First-principles data

Compound; Space group; Case; Theory; Result; observed
TaWMo2Se8; Pmm2; +1% biaxial strain in the (010) plane; PBE+D3(BJ); "length of lattice vector a 3.351 Å; cell length b 12.58 Å; unit-cell parameter c 5.811 Å; ρ 8.056 g/cc; ⟨d_NN⟩ 2.547 Å; shortest Ta nearest-neighbour distance 2.571 Å"; -
TaMoS₃Se; P3m1; (0001)-plane biaxial strain: -1%; PBE+D3(BJ); "length of lattice vector a 3.224 Å; unit-cell parameter c 12.23 Å; ρ 6.819 g/cc; ⟨d_NN⟩ 2.448 Å; shortest Mo nearest-neighbour distance 2.415 Å; largest Mo–ligand distance in the first coordination shell 2.416 Å"; -
SnSi₃Ge₄; Amm2; -; GGA-PBE; "length of lattice vector a 4.064 Å; cell length b 8.145 Å; unit-cell parameter c 11.52 Å; ρ 4.300 g/cc; ⟨d_NN⟩ 2.453 Å; shortest Ge nearest-neighbour distance 2.403 Å"; -
CoAuAs₂S₂; P2₁; (010)-plane biaxial strain: +3%; GGA-PBE; "length of lattice vector a 6.053 Å; cell length b 5.793 Å; unit-cell parameter c 6.142 Å; ρ 7.245 g/cc; ⟨d_NN⟩ 2.373 Å; shortest As nearest-neighbour distance 2.346 Å"; -
TiTaCu₆; Pmm2; -; r2SCAN meta-GGA; "length of lattice vector a 4.284 Å; cell length b 5.502 Å; unit-cell parameter c 4.364 Å; ρ 9.849 g/cc; ⟨d_NN⟩ 2.524 Å; shortest Ti nearest-neighbour distance 2.565 Å"; -
Ta₂AsP; Imm2; (100)-plane biaxial strain: +0.8%; GGA-PBEsol; "length of lattice vector a 3.328 Å; cell length b 3.417 Å; unit-cell parameter c 11.54 Å; ρ 11.83 g/cc; ⟨d_NN⟩ 2.542 Å; shortest Ta nearest-neighbour distance 2.513 Å"; -
Sn₈S₂Se₃Te₃; Pmm2; (010)-plane biaxial strain: -2%; GGA-PBE; "length of lattice vector a 4.260 Å; cell length b 8.803 Å; unit-cell parameter c 12.32 Å; ρ 5.870 g/cc; ⟨d_NN⟩ 2.887 Å; shortest Te nearest-neighbour distance 3.007 Å"; -
demicheleite-(Cl) (bismuth thiochloride); -; (001)-plane biaxial strain: +3%; PBE+D3(BJ); "length of lattice vector a 8.012 Å; cell length b 4.107 Å; unit-cell parameter c 9.387 Å; ρ 5.946 g/cc; ⟨d_NN⟩ 2.717 Å; shortest S nearest-neighbour distance 2.623 Å"; "BiSCl (Pnma): a = 7.751, b = 3.995, c = 9.992 Å (diffraction, on the paper's own axes); unstrained BiSCl (Pnma): density = 6.04 g/cm³ (298 K, X-ray)"